Computed values

AlGa2Hf [I4/mmm], using the TaGa2Al cell parameters by DFT (LDA) => density of states within about 0.2 eV of the Fermi level 0.277 states/eV per atom, mean Fermi velocity 7.117 10⁵ m/s
Al2ZnAgSr [Imm2] by DFT-PBEsol => density of states within about 0.2 eV of the Fermi level 0.493 states/eV per atom, shear modulus (Hill average) 27.18 GPa, Young's modulus (Hill average) 71.01 GPa, Drude plasma energy (mean over directions) 5.699 eV, resistivity times mean free path, ρλ (mean over directions) 11.77 10⁻¹⁶ Ω m², Poisson's ratio (Hill average) 0.306
α-Ti [P63/mmc], +1.5% biaxial strain in the (10-10) plane by MS1 => density of states within about 0.2 eV of the Fermi level 0.993 states/eV per atom, mean Fermi velocity 2.996 10⁵ m/s, Drude plasma energy (mean over directions) 3.816 eV, resistivity times mean free path, ρλ (mean over directions) 12.01 10⁻¹⁶ Ω m², energy relative to the unstrained cell 3.759 meV/atom, mean in-plane stress, positive in tension 2.857 GPa [experiment: unstrained Ti (P63/mmc): plasma energy 2.52 eV (Drude fit by eye to infrared optical constants)]
InCu3 [Pm-3m], using the Cu3Al cell parameters by MS2 => density of states within about 0.2 eV of the Fermi level 0.257 states/eV per atom, mean Fermi velocity 12.24 10⁵ m/s
AgRbF5 [C2/m] by DFT-r2SCAN => density of states within about 0.2 eV of the Fermi level 0.074 states/eV per atom
MgCu2Ga [P4/mmm] by DFT-HSE06 => density of states within about 0.2 eV of the Fermi level 0.233 states/eV per atom, mean Fermi velocity 11.82 10⁵ m/s, shear modulus (Hill average) 38.49 GPa, Young's modulus (Hill average) 100.4 GPa, elastic constant C11 162.2 GPa, elastic constant C12 25.40 GPa
ZrVCu2Ge4 [P4mm] by OFR2 => density of states within about 0.2 eV of the Fermi level 0.263 states/eV per atom
Au2In2B [Immm], on the lattice of Ir2In2B by DFT-r2SCAN => density of states within about 0.2 eV of the Fermi level 0.353 states/eV per atom
GaNb5 [P2/m], -0.75% [100] uniaxial strain by DFT-r2SCAN => density of states within about 0.2 eV of the Fermi level 0.855 states/eV per atom
NbNi8 [I4/mmm] by HISS (remark: doubtful: the cell isn't fully relaxed) => density of states within about 0.2 eV of the Fermi level 0.330 states/eV per atom, spin polarisation near the Fermi level 2.53 %, largest spin moment on one atom 0.824 μB
SnGe2 [P-3m1] by HSE12 => density of states within about 0.2 eV of the Fermi level 0.017 states/eV per atom
orthorhombic CuSrO2, -2% isotropic strain within the (010) plane by WC (remark: doubtful: a missing or small moment may come from starting with too little spin, or none) => density of states within about 0.2 eV of the Fermi level 0.174 states/eV per atom
WGeSi [Cmmm] by MS0 => density of states within about 0.2 eV of the Fermi level 0.157 states/eV per atom
GaZn2EuSi [I4mm] by r2SCAN+SOC => density of states within about 0.2 eV of the Fermi level 0.795 states/eV per atom, largest spin moment on one atom 6.426 μB, largest orbital moment on one atom, in size 0.334 μB
ordered In0.75Ga0.25Bi [I-42m] by r2SCAN+D3(BJ)-ATM => density of states within about 0.2 eV of the Fermi level 0.049 states/eV per atom
GaZr3 [Pm-3n] by SG4 => density of states within about 0.2 eV of the Fermi level 1.147 states/eV per atom
PdSi2 [Fm-3m], using the NiSi2 cell parameters by DFT-r2SCAN => density of states within about 0.2 eV of the Fermi level 0.244 states/eV per atom, mean Fermi velocity 6.196 10⁵ m/s
RuTi3CN3 [P4mm] by optB88-vdW => density of states within about 0.2 eV of the Fermi level 0.460 states/eV per atom
Sn4Cu2In [R-3m], -2% isotropic strain within the (11-20) plane by HSE12 => density of states within about 0.2 eV of the Fermi level 0.310 states/eV per atom, energy relative to the unstrained cell 4.797 meV/atom, mean in-plane stress, positive in tension -1.639 GPa
InAg2Ca [Fm-3m], using the YAg2In cell parameters by TM => density of states within about 0.2 eV of the Fermi level 0.428 states/eV per atom
AgCu3Nb6 [Amm2], -0.75% isotropic strain within the (010) plane by BLYP => density of states within about 0.2 eV of the Fermi level 0.612 states/eV per atom
Ta2AlTiC4 [P2/m] by DFT-PBEsol => density of states within about 0.2 eV of the Fermi level 0.212 states/eV per atom, shear modulus (Hill average) 194.2 GPa, Young's modulus (Hill average) 474.0 GPa, Poisson's ratio (Hill average) 0.221, longitudinal speed of sound in a polycrystal 7.472 km/s, transverse speed of sound in a polycrystal 4.474 km/s
Mo4Rh3Pt [Fmm2] by DFT-HSE06 => density of states within about 0.2 eV of the Fermi level 0.471 states/eV per atom
InTi4N2S [P-6m2] by DFT (LDA) => density of states within about 0.2 eV of the Fermi level 0.528 states/eV per atom
ordered CdSn0.5Si0.5As2 [I-42m] by PBEsol+D3(BJ) => density of states within about 0.2 eV of the Fermi level 0.122 states/eV per atom
Nb3Rh [Fm-3m] by AM05+SOC => density of states within about 0.2 eV of the Fermi level 0.674 states/eV per atom
AlZnCu4TiSc [P4/mmm] by rMS-RPBEl => density of states within about 0.2 eV of the Fermi level 0.368 states/eV per atom
Mn3VNb2 [P4/mmm], +3% (110) biaxial strain, out-of-plane dimension fixed by DFT-r2SCAN => density of states within about 0.2 eV of the Fermi level 0.295 states/eV per atom, energy relative to the unstrained cell 37.68 meV/atom, mean in-plane stress, positive in tension 14.02 GPa
Fe7Al2 [P-3m1], +3.6% biaxial strain in the (0001) plane by HSE12s => density of states within about 0.2 eV of the Fermi level 0.407 states/eV per atom, spin polarisation near the Fermi level -45.45 %, largest spin moment on one atom 3.400 μB, energy relative to the unstrained cell 14.78 meV/atom, mean in-plane stress, positive in tension 6.793 GPa
Lu2SbO2 [I4/mmm], on the lattice of La2SbO2 by DFT-PBEsol => density of states within about 0.2 eV of the Fermi level 0.142 states/eV per atom, Drude plasma energy (mean over directions) 4.149 eV, Drude plasma energy (in the basal plane) 5.080 eV, Drude plasma energy (along c) 0.160 eV, resistivity times mean free path, ρλ (mean over directions) 28.72 10⁻¹⁶ Ω m², resistivity times mean free path, ρλ (in the basal plane) 19.16 10⁻¹⁶ Ω m²
Pd2Si [P-62m] by PBEsol+SOC => density of states within about 0.2 eV of the Fermi level 0.214 states/eV per atom
BaSrAl4 [Imm2] by DFT (LDA) => density of states within about 0.2 eV of the Fermi level 0.196 states/eV per atom